According to r2SCAN, NbTaCN in P63mc, #186 has an intrinsic resistivity at 300 K of 23.2 μΩ-cm. At the PBEsol level, HgZn4STe4 in R3m shows a cell volume per atom of 27.3 Å³/atom. At the TPSS level, trigonal barium disilicide shows a cell volume per atom of 25.1 Å³/atom. Experiment gives BaSi2 (P-3m1) a volume of 25.20 Å³/atom (diffraction). According to PBEsol, TaHfTiGe6 in P2, #3 (under 4.5 GPa pressure) has a theoretical energy band gap of 0.00 eV. At the HSE06+D3 level, β-gallium(II) sulfide shows a minimum optical phonon frequency ω_min at the Γ point (imaginary modes negative) of 24.76 cm^-1. According to SOGGA11, NiCo3Fe2 in C2/m, #12 has a formation energy per atom of 0.00 eV atom⁻¹. At the PET-OMat-S (machine-learned potential) level, Cs2CdZnP2 in P-6m2 shows a formation energy per atom of -0.33 eV atom⁻¹. According to r2SCAN, YZnCa2 in P4mm, #99 has a phonon-limited basal-plane resistivity at 300 K of 59.85 μΩ-cm, a phonon-induced electrical resistivity in the c direction at 300 K of 39.89 μΩ-cm, an electron-phonon coupling constant λ of 0.330 and a conduction-electron mean free path at 300 K of 4.863 nm. According to PBEsol, Cu2As in Fm-3m, #225 has a cell volume per atom of 14.9 Å³/atom. As measured, Cu2As (P4/nmm) has a volume of 14.21 Å³/atom (diffraction). At the PBEsol level, gallium monoxide in Imm2, #44 (uniaxial [010] strain of -0.5%) (remark: without LO-TO splitting) shows a highest optical phonon frequency at Γ of 620 cm^-1. At the HSE06 level, Cr2WRh9 in P-3m1 shows a near-Fermi-level density of states (DOS, window half-width ≈ 0.4 eV) of 0.639 states/eV per atom, a spin polarisation near the Fermi level of 27.12 % and a maximum spin magnetic moment on a single atom of 3.315 μ_B. According to HSE06, beta-WB in Cmcm (+1.2% uniaxial strain along [010]) has a cell volume per atom of 10.3 Å³/atom. In experiments on unstrained WB (I41/amd), the volume is 10.27 Å³/atom (diffraction). At the PBEsol level, ZnNiLa2 in Amm2, #38 (under biaxial strain of +3% in the (001) plane, other dimensions fixed) shows a minimum optical phonon frequency ω_min at the Γ point (imaginary modes negative) of 34.36 cm^-1. At the r2SCAN level, AlB2-type hafnium diboride shows an out-of-plane (c-axis) ρλ product of 23.27 10⁻¹⁶ Ω m². According to HISS, cadmium orthosilicate in I4/mmm, #139 (in the unit cell of Sr2SiO4) has a theoretical energy band gap of 2.62 eV. According to MS1, AlSr in Cmcm, #63 (remark: doubtful: it relaxed to a cell whose proportions differ from the given one's by over 8%) has a theoretical energy band gap of 0.00 eV. According to PBEsol, BaMgIn3 in I-4m2 (-0.5% biaxial strain in the (001) plane) has a near-Fermi-level density of states (DOS, window half-width ≈ 0.2 eV) of 0.317 states/eV per atom, a strain energy of 0.319 meV/atom and a mean biaxial stress (tension positive) of -0.378 GPa. According to r2SCAN+D3(BJ), ZrSSe in P3m1, #156 (+1% isotropic strain within the (0001) plane) has a strain energy of 2.154 meV/atom and a mean biaxial stress (tension positive) of 1.472 GPa. At the PBEsol0 level, TiZr2GeO8 in Imm2, #44 shows a theoretical lowest direct band-gap energy E_dir of 4.475 eV. At the PBEsol+SOC level, Mg3CdSe4 in P-4m2 (remark: without LO-TO splitting) shows a highest optical phonon frequency at Γ of 318 cm^-1. At the HSE06 level, Gd3ScO in Pm-3m (at 1.5 GPa) (remark: not the ground state) shows a theoretical energy band gap of 0.00 eV. At the HSE06 level, Ga2In3P3As2 in Imm2, #44 (under biaxial strain of +2% in the (001) plane, other dimensions fixed) shows a minimum optical phonon frequency ω_min at the Γ point (imaginary modes negative) of 54.50 cm^-1. According to optB88-vdW, Cu2IrAg in P4/mmm (remark: doubtful) has a ⟨vF⟩ of 4.740 10⁵ m/s. At the PBEsol level, La3YO8 in Cm shows a G_VRH of 53.81 GPa, an E_Hill of 142.4 GPa, a Poisson's ratio (Hill) of 0.323, a polycrystalline longitudinal sound velocity of 5.830 km/s and a transverse acoustic velocity vT in polycrystalline form of 2.980 km/s. At the r2SCAN level, Li2NaSe2S7 in Imm2, #44 shows a near-Fermi-level density of states (DOS, window half-width ≈ 0.4 eV) of 0.177 states/eV per atom and a highest phonon frequency at q = 0 for the cell used in the calculation of 545.5 cm^-1. At the MACE-MPA-0+D3(BJ) (machine-learned potential) level, GaCl2I in P-1, #2 (under 2 GPa pressure) (remark: without LO-TO splitting) shows a highest optical phonon frequency at Γ of 399 cm^-1. According to MVS, chalcopyrite zinc silicon nitride has a mh* (harmonic average over directions) of 1.179 m0. According to r2SCAN, Cd5ZnNi4Pd2 in I4/mmm, #139 (under 1.5 GPa pressure) has a change in cell volume of -1.087 %. At the r2SCAN+D4 level, AgKO2 in C2/c, #15 shows a formation energy per atom of -0.77 eV atom⁻¹. According to r2SCAN, RhAsSe in P213, #198 (+1.5% isotropic strain within the (111) plane) has a strain energy of 6.439 meV/atom and a mean biaxial stress (tension positive) of 3.770 GPa. At the r2SCAN level, AgCu2Ni in P2/m, #10 (remark: doubtful) shows a highest phonon frequency at q = 0 for the cell used in the calculation of 265.8 cm^-1 and a formation energy referenced to the R-3m phases of NiCu3 and NiAg3 of 99.58 meV/atom. At the LDA level, barium zinc oxysulfide in Cmcm, #63 (remark: doubtful: it includes the strain energy of another functional's geometry) shows a formation energy per atom of -2.01 eV atom⁻¹.